Calculated properties

Calculations on Al<sub>2</sub>GaInN<sub>4</sub> in #111 with GW (G0W0@PBE) yield a calculated band gap of 2.8 eV.

With HSE06@PBE, we obtain for tantalum pentoxide (Ta<sub>2</sub>O<sub>5</sub>) in #25 (ε_[001] = +1%, uniaxial) a calculated band gap of 3.9 eV. As measured, unstrained Ta2O5 (Amm2) has a band gap of 4.0 eV (powder, diffuse reflectance).